First-principles data

| formula | space group | theory | result | measured |
|---|---|---|---|---|
| Zn3In2Te6 | Cm | hybrid DFT (HSE06) | computed least direct gap 1.52 eV | - |
| Al6WO12 | R-3 | hybrid DFT (HSE06) | computed least direct gap 4.71 eV; computed band gap with spin-orbit coupling 4.56 eV | - |
| lanthanum tungsten nitride | R3c | hybrid DFT (HSE06) | computed least direct gap 2.19 eV | smallest direct gap 2.2 eV (powder) |
| pyrochlore calcium pyrotantalate | - | hybrid DFT (HSE06) | computed least direct gap 3.85 eV; computed band gap with spin-orbit coupling 3.80 eV; density 6.48 g/cm³; energy above competing phases 14 meV/atom | - |